{"compound": "LiHg₂TlSeS₃", "space_group": "#8", "method": "DFT (r2SCAN)", "volume per atom [Å3/atom]": 25.7}
{"compound": "Y-Zn-Ni compound Y₂ZnNi₃", "space_group": "#166", "method": "PET-OMat-S (machine-learned potential)", "volume per atom [Å3/atom]": 16.2}
{"compound": "Y-Cu-Zn compound Y₃CuZn₂", "space_group": "#123", "method": "AM05", "volume per atom [Å3/atom]": 21.3}
{"compound": "V2NP", "space_group": "P63/mmc", "method": "TPSS", "volume per atom [Å3/atom]": 10.9}
{"compound": "NbVAu2", "space_group": "P4/mmm", "method": "hybrid DFT (HSE06)", "volume per atom [Å3/atom]": 16.3}
{"compound": "Hf-In-Al compound Hf₃In₂Al", "space_group": "#123", "method": "hybrid DFT (HSE06)", "volume per atom [Å3/atom]": 20.6}
{"compound": "BaAlGaSe₄ (barium aluminum gallium selenide)", "space_group": "#40", "system": "uniaxially strained by +3% along [001]", "method": "PET-OMat-S+D3(BJ) (machine-learned potential)", "volume per atom [Å3/atom]": 28.9}
{"compound": "Sr2Sn", "space_group": "Fm-3m", "method": "DFT (r2SCAN)", "volume per atom [Å3/atom]": 42.8, "experiment": "Sr2Sn (Pnma): volume = 37.95 Å³/atom (diffraction)"}